First-principles data

| Crystal | Symmetry | Case | measured | Theory | Calculated band gap [eV] |
|---|---|---|---|---|---|
| Ag2HgZrTe4 | I-42m | - | - | HSE06 hybrid DFT | 0.84 |
| sodium peroxide (NaO) | C2/m | - | - | r2SCAN meta-GGA | 2.69 |
| B3AlAsSb3 | P3m1 | - | - | WC | 0.00 |
| YNbO4 | P2/c | -2.4% uniaxial strain along [100] | unstrained YNbO4 (C2/c): band gap 4.4 eV (transmittance) | HSE06 hybrid DFT | 5.07 |